PBE predicts that HfGeW2O10 [Pmm2] has a volume of 12.8 Å³/atom.

PBE gives a neutral V_Ti center in TiTaC₂ [R3̄m] (28-atom cell, μi = μi(pure element)) (remark: doubtful: it includes the strain energy of another functional's geometry) a formation energy of 6.17 eV.

PBE predicts that the TaSiC₂ (112̄0) surface [P3m1] (8.0 Å thick film) has a mean distance to the nearest neighbour of 1.916 Å, a distance between the film's outermost nuclei of 6.682 Å and a shortest distance between two atoms of 1.812 Å.

PBE+D3(BJ) predicts that TiSnS₄ [C2/m] has a density of states within about 0.4 eV of the Fermi level of 0.205 states/eV per atom.

HSE03 gives the γ-CuI (110) surface [F4̄3m] (10.5 Å thick film) a calculated smallest direct gap of 2.709 eV. As measured, bulk CuI (F-43m) has a band gap of 3.0 eV.

LDA predicts that SnGe2SeTe2 [P3m1] (remark: doubtful) has a hole mass (harmonic mean over directions) of 0.098 m_e.

PBEsol predicts that the L11 NiCu (112̄0) surface (7.4 Å thick film) has a surface energy of 2.40 J/m2.

PBEsol gives the Sr₂Pt₂Cd (100) surface [Immm] (4.5 Å thick film) (remark: doubtful) a density of states within about 0.2 eV of the Fermi level of 0.295 states/eV per atom.

PBE+D3(BJ) predicts that AuBr [Fddd] (under +2% of biaxial strain in the (110) plane) has a calculated widest gap near the Fermi level of 2.019 eV and a calculated gap between filled and empty levels of 2.019 eV.

PBE predicts that a neutral V_Nb center (next to 1 C and 5 N) in Nb₅CN₄ [I4/m] (30-atom cell, μi = μi(pure element)) has a formation energy of 0.84 eV.

PBE gives ScGaN₂ [C2] a density of 5.518 g/cm³, a mean distance to the nearest neighbour of 2.144 Å, a lattice constant a of 5.441 Å, a lattice constant b of 9.279 Å, a lattice constant c of 5.440 Å and a β of the conventional cell of 110.3 °.

optB86b-vdW gives a (100)-cut slab of Ta₄NbC₅ (thickness ≈ 9 Å, indexed as {211} in the underlying cubic cell, W substituted for the outermost Ta) a density of states within about 0.2 eV of the Fermi level of 0.416 states/eV per atom.

r²SCAN+D3(BJ)-ATM gives the (110) surface of ScAlN2 [P4/mmm] (10.7 Å film) a surface energy of 1.32 J/m2.

PBE predicts that the MgEu (110) surface [Pm3̄m] (11.3 Å thick film) (remark: doubtful) has a density of states within about 0.2 eV of the Fermi level of 1.626 states/eV per atom and a spin polarisation near the Fermi level of 48.38 %.

RPBE predicts that otavite (CdCO₃) has a volume of 12.5 Å³/atom. In experiments on it, the volume is 11.39 Å³/atom (diffraction).

PBEsol predicts that Sb₂Te₃ [Immm] has a density of states within about 0.4 eV of the Fermi level of 0.585 states/eV per atom.

vdW-DF predicts that a 2D sheet of H₂FeO₂ [P3̄m1] (2-layer-thick film) has a net magnetic moment of 0.80 μB/atom.

PBE gives the Zr₄PtZn (100) surface [C2/m] (10.7 Å thick film) a work function of 2.94 eV.

PBE predicts that a 2D sheet of GeBiGaSe₄ has a formation energy of -0.34 eV/atom.

rev-vdW-DF2 predicts that In substituting for Si (site 1 of 2) in SiC [P-6m2] (1 in 18) has a lattice constant a of 3.120 Å, a lattice constant c of 6.700 Å, a mean distance from the doped site to its 3 nearest neighbours of 2.083 Å and a change in volume per atom of 2.338 %.

LDA predicts that TiSnSi8C10 [Pm] has a formation energy of -0.08 eV/atom.

PBEsol predicts that C substituting for N in TiN [I4/mmm] (under -0.75% of biaxial strain in the (001) plane, 6.25% C) has a density of states within about 0.4 eV of the Fermi level of 0.395 states/eV per atom.

SevenNet-l3i5 (machine-learned potential) gives VWO₅ [Pmma] a volume of 12.2 Å³/atom.

WC predicts that the (11-20) surface of BiSb [R3m] (11.1 Å film) has an electron affinity of 4.33 eV.

PBEsol predicts that the (100) surface of RuCoGeSi [P21] (9.3 Å film) has a mean distance to the nearest neighbour of 2.357 Å, a distance between the film's outermost nuclei of 7.635 Å and a shortest distance between two atoms of 2.306 Å.

SCC-DFTB (tight binding) gives the Ag (110) surface (17.6 Å thick film) a density of states within about 0.2 eV of the Fermi level of 0.344 states/eV per atom.

AM05 gives the ZrNF (110) surface [F4̄3m] (9.1 Å thick film) an electron affinity of 1.83 eV.

r2SCAN gives the (10-10) surface of NiAs-type CrSb [P63/mmc] (3.5 Å film) (remark: doubtful: a reported test of magnetic order or of stability may not show what is said of it) a net magnetic moment of 1.96 μB/atom.

PBE predicts that Pb₂TiSnO₆ [I4mm] has a lattice constant a of 5.484 Å and a lattice constant c of 9.912 Å.

PBEsol gives the SnSi₂Ge₃ (112̄0) surface [P3m1] (film thickness: 8.1 Å, termination: H) a surface energy relative to the bulk and H2 molecules of 0.268 J/m².

PBEsol predicts that the InCu₃O₂ (0001) surface [R3̄m] (9.8 Å thick film) has an ionization energy of 4.65 eV.

LDA predicts that InAlO₃ [C2/m] (remark: doubtful) has a hole mass (harmonic mean over directions) of 0.929 m_e.